* Sr2PtAl (space group R3m), -1% uniaxial strain along [11-20]: BEEF-vdW V/N 34.4 Å³ per atom
* trigonal Hf$_{3}$SSe$_{4}$Te (space group P3m1, trigonal), under uniaxial strain of +1% in the [11-20] direction: HSE06+D3(BJ) V/N 24.1 Å³ per atom
* Nb2MoZn (space group P4/mmm): AM05 V/N 16.1 Å³ per atom
* zinc-blende GaN (space group F-43m), at 8 GPa: Tersoff (force field) V/N 11.0 Å³ per atom [measured: GaN (P63mc) at ambient pressure: volume = 11.52 Å³/atom (diffraction)]
* tetragonal Cs$_{2}$SrH$_{4}$ (space group I4/mmm, tetragonal): OFR2 V/N 25.2 Å³ per atom
* CdSnPAs (space group I212121), +1% biaxial strain in the (100) plane: N12 V/N 26.5 Å³ per atom
* LiAg3HfSe4 (space group P-43m): TM V/N 25.1 Å³ per atom
* In2Ga3AlP6 (space group P3m1): MS1 V/N 22.4 Å³ per atom
* A15 Ta$_{3}$Sb: DFT (r2SCAN) V/N 18.3 Å³ per atom [measured: volume = 18.24 Å³/atom (diffraction)]
* Mg8SeSTe6 (space group Pm): DFT (r2SCAN) V/N 31.2 Å³ per atom
* cubic Be$_{4}$Se$_{3}$O (space group P-43m, cubic): SevenNet-0 (machine-learned potential) V/N 14.3 Å³ per atom
* Y2NiZnC (space group P4/mmm): r²SCAN+rVV10 V/N 18.0 Å³ per atom
* Ta3NbAs4 (space group C2): hybrid DFT (HSE06) V/N 17.2 Å³ per atom
* tetragonal W$_{3}$ZrTi$_{2}$N$_{6}$ (space group P4/mmm, tetragonal): DFT (PBEsol) V/N 10.0 Å³ per atom
* PbTa2O6 (space group P4/mmm), +2.25% uniaxial strain along [001]: DFT (PBEsol) V/N 13.9 Å³ per atom
* monoclinic MgAgGaTe$_{3}$ (space group Cm, monoclinic): PET-OMat-S (machine-learned potential) V/N 32.8 Å³ per atom
* face-centered cubic Pd, under uniaxial strain of +2.4% in the [110] direction: DFT (PBEsol) V/N 14.6 Å³ per atom [measured: unstrained Pd (Fm-3m): volume = 14.71 Å³/atom (diffraction)]
* orthorhombic CdZn$_{3}$S$_{2}$Se$_{2}$ (space group Amm2, orthorhombic): r²SCAN+rVV10 V/N 22.2 Å³ per atom
* cubic Sr$_{2}$RuH$_{6}$ (space group Fm-3m, cubic): DFT (PBEsol) V/N 11.8 Å³ per atom [measured: volume = 12.19 Å³/atom (diffraction)]
* tetragonal TiSi$_{3}$C$_{4}$ (space group P-4m2, tetragonal), at p = 8 GPa: WC V/N 10.7 Å³ per atom
* Pb2TiHfO6 (space group P4mm): mBEEF (remark: doubtful: it relaxed to a cell whose proportions differ from the given one's by over 8%) V/N 14.1 Å³ per atom
* tetragonal YTaAs (space group I4/mmm, tetragonal), (001) in-plane biaxial strain of +0.75%: r²SCAN+SOC V/N 20.6 Å³ per atom
* orthorhombic EuScZn$_{4}$ (space group Pmmm, orthorhombic): PET-OMat-S (machine-learned potential) V/N 19.8 Å³ per atom
* tetragonal Al$_{4}$NAs$_{2}$Bi (space group I-4, tetragonal): DFT (PBEsol) V/N 20.5 Å³ per atom
* tetragonal AgZr$_{2}$Al (space group P4/mmm, tetragonal): DFT (LDA) V/N 18.2 Å³ per atom
* HfTiSi (space group Fmmm): hybrid DFT (HSE06) V/N 17.0 Å³ per atom
* rhombohedral Al$_{7}$As$_{2}$Sb$_{5}$ (space group R3m, rhombohedral), under uniaxial strain of -2% in the [11-20] direction: DFT (r2SCAN) V/N 27.2 Å³ per atom
* cubic TiIr$_{2}$Al (space group Fm-3m, cubic): DFT (PBEsol) V/N 14.1 Å³ per atom
* InAl4N5 (space group R-3m), at 12 GPa: SCAN+rVV10 V/N 8.6 Å³ per atom
* orthorhombic LaTaO$_{4}$ (space group Cmc2$_{1}$, orthorhombic), (100) in-plane biaxial strain of +3%: rev-vdW-DF2 V/N 14.3 Å³ per atom [measured: unstrained LaTaO4 (Cmc21): volume = 13.63 Å³/atom (diffraction)]
* Zn4CsP2As (space group P4/mmm, #123): hybrid DFT (HSE06) V/N 22.6 Å³ per atom
* cubic SrPdCd$_{4}$ (space group F-43m, cubic): MS0 V/N 22.1 Å³ per atom